Computed values

HSE06 run on TiO₂(B) (C2/m, No. 12), (110)-oriented surface, 10.6 Å film finished: calculated Eg (direct) = 4.487 eV; vs experimental value: bulk TiO2 (anatase, I41/amd): smallest direct gap = 3.98 eV (experiment quoted from earlier work)
LDA run on GeSb₂Se₂Te₂ (R3m, No. 160) finished: formation enthalpy = -0.19 eV per atom